Computed values

SbSe (space group P2_1/m, no. 11), temperature: 600, bands: hse06, carriers: electrons, doping: 19
functional: phonons at Γ and the response to a field (r2SCAN+rVV10)
static permittivity, as AMSET was given it: 103.6
polar phonon's effective energy: 17 meV

cobalt tungsten telluride CoWTe4 (space group P6_3/mmc, no. 194), spin-orbit: if heavy
functional: Eliashberg theory (on r2SCAN's linear response, with PBEsol's spin-orbit correction)
coherence length without defects in r2SCAN, with any correction for spin-orbit coupling: 50 nm
spread of the superconducting gap over the Fermi surface in r2SCAN, with any correction for spin-orbit coupling: 8 %
product of λ and the phonons' mean square energy in r2SCAN, with any correction for spin-orbit coupling: 143 meV²

TlCrSnS4 (space group Pm)
functional: HSE06
calculated band gap: 1.23 eV

potassium zinc arsenide KZnAs (space group P-6m2, no. 187), wavelength: 630, thickness: 600, diameter: 10, bias: 0.5, gap: HSE06, bands: semilocal
functional: HSE06, with r2SCAN's spin-orbit correction
calculated band gap in the photodiode: 1.04 eV

neodymium chromium boride NdCrB4 (space group Cmmm, no. 65), (130) face
functional: r2SCAN
surface energy: 2.53 J/m2

calcium copper oxide CaCuO2 (space group P4/mmm, no. 123)
functional: HSE06
highest vibration at Γ, without the longitudinal shift, in HSE06: 600 cm⁻¹
strength of the strongest infrared line in HSE06: 1061 km/mol per formula unit
strength per volume of all the infrared lines in HSE06: 53.05 km/mol per Å³
share of the strongest infrared line in the strength of all, in HSE06: 43 %
frequency of the strongest infrared line in HSE06: 600 cm⁻¹
experiment: CaCuO2 (infinite-layer, P4/mmm): highest zone-centre phonon = 573 cm⁻¹ (film, 300 K, infrared reflectivity)

ScGeSbTe4 (space group Pnma, no. 62), temperature: 900, bands: hse06, carriers: holes, doping: 19
functional: r2SCAN's bands fitted to HSE06's (with spin-orbit coupling)
band gap of the bands used, in HSE06 with spin-orbit coupling: 0.59 eV

iron osmium beryllium silicide Fe2OsBe2Si3 (space group P4/mmm, no. 123)
functional: r2SCAN
remark: the magnetic order is undecided
magnetic moment: 0.00 μB/atom

Be2Sr8GeSi5B4O28 (space group P1, no. 1)
functional: G₀W₀@r2SCAN (with r2SCAN's spin-orbit coupling added)
calculated least direct gap by G0W0 with spin-orbit coupling: 7.97 eV
calculated excess of the least direct gap over the band gap by G0W0 with spin-orbit coupling: 0.04 eV

zirconium tungsten nitride ZrW2N4 (space group Pbcn, no. 60), (100) face
functional: r2SCAN
remark: may be polar
surface energy: 3.90 J/m2

ScHfB4 (space group Immm)
functional: PBEsol
formation energy: -1.01 eV/atom

CdIn7Ga2ON9 (space group P1), gap: HSE06, wavelength: 193, period: 100, width: 28, height: 150
functional: Meep, on r2SCAN with the gap of HSE06
wire-grid extinction ratio at 193 nm: 46.6 dB
wire-grid transmittance at 193 nm: 33 %

Nb4Ti5Al2Li4O25 (space group Cmc2_1, no. 36)
functional: r2SCAN
remark: without LO-TO splitting
highest zone-center phonon: 898 cm-1

AgCuAl2Te4 (space group I-4)
functional: r2SCAN
electronic permittivity by r2SCAN: 8.16

shandite-type Tl2Pd3S2
functional: r2SCAN
formation energy: -0.42 eV/atom

Pd-Be compound Pd2Be17 (space group P-6m2, no. 187)
functional: r2SCAN
density: 3.66 g/cm³
energy above competing phases: 68 meV/atom
cohesive energy: 3.96 eV/atom
states at Fermi level: 0.19 per eV per atom

potassium niobium oxide K3NbO4 (space group P2/c, no. 13)
functional: HSE06
calculated least direct gap: 5.40 eV

HgNbS2 (space group Pmc21)
functional: Meep, on r2SCAN+rVV10
contrast of the mask's dense lines: 94.6 %
mask's difference in best focus between two pitches: 6.6 nm

InGaAs2 (space group Pna21)
functional: r2SCAN+rVV10
shear modulus: 36 GPa
Young's modulus: 92 GPa

copper tungsten oxide Cu4WO5 (space group I-4, no. 82)
functional: r2SCAN+U
density: 6.06 g/cm³
energy above competing phases: 107 meV/atom

hafnium indium gallium carbide Hf4InGaC2 (space group P-6m2, no. 187), spin-orbit: if heavy
functional: the Boltzmann equation for a metal (on r2SCAN's electron-phonon coupling, with PBEsol's spin-orbit correction)
phonon-limited resistivity at 300 K in r2SCAN, with any correction for spin-orbit coupling: 16.38 μΩ cm
phonon-limited resistivity at 300 K along the best direction in r2SCAN, with any correction for spin-orbit coupling: 11.49 μΩ cm
ratio of the highest to the lowest resistivity by direction in r2SCAN, with any correction for spin-orbit coupling: 9.50
mean free path of electrons at 300 K in r2SCAN, with any correction for spin-orbit coupling: 12.2 nm
Drude lifetime of the electrons at 300 K in r2SCAN, with any correction for spin-orbit coupling: 18.1 fs
resistivity at 300 K of a square wire 8 nm wide in r2SCAN, with any correction for spin-orbit coupling: 20.0 μΩ cm

lead gold fluoride PbAuF5 (space group C2/c, no. 15), (010) face
functional: r2SCAN+rVV10
surface energy: 0.26 J/m2

CaHgO4 (space group P2_1/c, no. 14)
functional: HSE06
formation energy: -0.90 eV/atom

strontium vanadium oxide SrVO3 (space group C222_1, no. 20), double counting: following, bands: r2scan, kelvin: 600, wavelength: 5000
functional: r2SCAN+DMFT at 600 K with no U on the anions
paramagnet's gap in DMFT's optics: 0.0 eV
reflectance at 5000 nm by DMFT: 83 %
absorption coefficient at 5000 nm by DMFT: 21.4 per μm
weight of the conductivity under 0.5 eV by DMFT, as a share of the bands': 82 %
solar absorptance of a flat surface by DMFT: 74 %
daylight transmittance of a metal's 10 nm film by DMFT: 91 %

Rb2CN2 (space group Immm)
functional: HSE06
calculated band gap: 3.71 eV

Be16Mg4Se17S3 (space group P-4m2, no. 115)
functional: r2SCAN+rVV10
density: 3.83 g/cm³
energy above competing phases: 41 meV/atom
cohesive energy: 4.17 eV/atom

beta-YDS (space group C2/m, no. 12), temperature: 300
functional: Boltzmann equation in r2SCAN
mean lattice thermal conductivity at 300 K by the Boltzmann equation in r2SCAN: 8.42 W/(m K)
lattice thermal conductivity in r2SCAN at 300 K in the worst direction: 6.23 W/(m K)
ratio of the lattice thermal conductivity in r2SCAN at 300 K in the best direction to that in the worst: 1.7
mean width of the phonons, as a share of their frequency, in r2SCAN at 300 K: 1.7 %
share of the lattice thermal conductivity that is tunnelling between modes at 300 K by the Boltzmann equation in r2SCAN: 3.41 %
experiment: thermal conductivity = 6.5 W/(m K) (polycrystal, 295 K, TDTR on single grains)

Cu2MgGeTe4 (space group I-42m)
functional: HSE06
calculated least direct gap: 0.95 eV

HfVB2O6 (space group R-3, no. 148)
functional: r2SCAN+U
density: 5.71 g/cm³
energy above competing phases: -5 meV/atom

Sc(C2H3O3N2)(OH)F (space group P-1, no. 2)
functional: HSE06
remark: without LO-TO splitting
highest zone-center phonon: 3743 cm-1

Hf7TiO16 (space group P1), (100) surface
functional: r2SCAN
surface energy: 1.39 J/m2

cubic cerium(IV) oxide, temperature: 300
functional: Boltzmann equation in PBEsol
mean lattice thermal conductivity at 300 K by the Boltzmann equation in PBEsol: 15.24 W/(m K)
lattice thermal conductivity in its worst direction at 300 K by the Boltzmann equation in PBEsol: 15.24 W/(m K)
ratio of the best direction's lattice thermal conductivity to the worst's at 300 K by the Boltzmann equation in PBEsol: 1.00
mean width of the phonons, as a share of their frequency, at 300 K by the Boltzmann equation in PBEsol: 2.09 %
share of the lattice thermal conductivity that is tunnelling between modes at 300 K by the Boltzmann equation in PBEsol: 3.12 %
experiment: thermal conductivity = 12.1 W/(m K) (ceramic, 99+% pure, density 7.0 g/cm3)